Computed values

[HSE06@PBE] ordered CsPbCl1.5I1.5 (No. 115): calculated VBM–CBM gap = 1.97 eV
[HSE06@PBE] wurtzite cadmium(II) sulfide: calculated VBM–CBM gap = 1.99 eV; vs observed: band gap = 2.5 eV (wurtzite, bulk)
[HSE06@PBE] ordered MgSi0.5Ge0.5N2 (No. 7): calculated VBM–CBM gap = 4.83 eV
[PBE0@PBE] indium trifluoride (No. 167): calculated VBM–CBM gap = 7.17 eV; vs observed: band gap = 8.2 eV
[HSE06@PBE] ordered Sn0.25Ge0.5Si0.25O2 (No. 12): calculated VBM–CBM gap = 3.72 eV
[HSEsol] AgInPBr (I212121), at 4 GPa: calculated VBM–CBM gap = 1.41 eV
[LAK] AlGaNP (No. 156): calculated VBM–CBM gap = 0.00 eV
[PBE0] Sc3AlN4 (R-3m): calculated VBM–CBM gap = 1.98 eV
[HSE06@PBE] HgZnI4, sheet: calculated VBM–CBM gap = 1.89 eV
[GW (G₀W₀@PBEsol)] CsCl-type rubidium iodide: calculated VBM–CBM gap = 5.30 eV; vs observed: RbI (rocksalt, Fm-3m): band gap = 6.1 eV
[DFT-HSE06] Cd2OS (No. 156): calculated VBM–CBM gap = 0.56 eV
[optB88-vdW] α-vanadia: calculated VBM–CBM gap = 1.83 eV; vs observed: optical gap = 2.31 eV (powder, diffuse reflectance)
[GW (G₀W₀@PBE)] Cu3TaSe3S (R3m): calculated VBM–CBM gap = 2.35 eV
[rev-vdW-DF2] 1T-iridium ditelluride, -1.5% equibiaxial strain in (11-20): calculated VBM–CBM gap = 0.00 eV; vs observed: unstrained IrTe2 (C2/m): band gap = 0 eV (a metal, no gap)
[RPBE] vanadium monoboride (No. 225): calculated VBM–CBM gap = 0.00 eV; vs observed: VB (Cmcm): band gap = 0 eV (metallic, no gap)
[DFT-PBEsol] ordered Hf0.75Ti0.25B (No. 65), at 9 GPa: calculated VBM–CBM gap = 0.00 eV